1. monoclinic ordered Ta₀.₁₂₅Nb₀.₈₇₅C (P2/m), +1% equibiaxial strain in (001): DFT-PBEsol volume 11.1 A^3/atom
2. α-quartz SiO₂, +1.2% equibiaxial strain in (0001): r2SCAN+D4 volume 12.7 A^3/atom; vs experiment: unstrained SiO2 (P3121): volume = 12.56 Å³/atom (diffraction)
3. hexagonal ordered In₀.₂₅Sc₀.₇₅N (P-6m2): DFT-PBE volume 14.0 A^3/atom
4. PbSi4Ge5 (I-4m2), +1% biaxial strain in the (001) plane: PET-OMAD-S (machine-learned potential) volume 23.2 A^3/atom
5. CuPbAlAs2 (Pmmm): DFT (LDA) (remark: doubtful) volume 24.8 A^3/atom
6. tetragonal LaTiO₂Te (P4/mmm): PW91+U volume 19.4 A^3/atom
7. corundum V2O3 (R-3c): DFT-PBEsol volume 9.4 A^3/atom; vs experiment: volume = 9.86 Å³/atom (diffraction)
8. rhombohedral ordered Al₀.₅Ga₀.₅P (R3m): PET-OMAD-S (machine-learned potential) volume 20.3 A^3/atom
9. MnFePd3Ni3 (P-4m2), -2% biaxial strain in the (001) plane: PET-OMat-S (machine-learned potential) volume 12.9 A^3/atom
10. trigonal ordered Mo₀.₅W₀.₅N (P-3m1): DFT-PBE volume 10.1 A^3/atom
11. W2Mo3 (C2/m), +2% uniaxial strain along [001]: PET-OMAD-S (machine-learned potential) volume 15.6 A^3/atom
12. cubic Ca₆BiPbN₂ (Fm-3m): AM05 volume 23.1 A^3/atom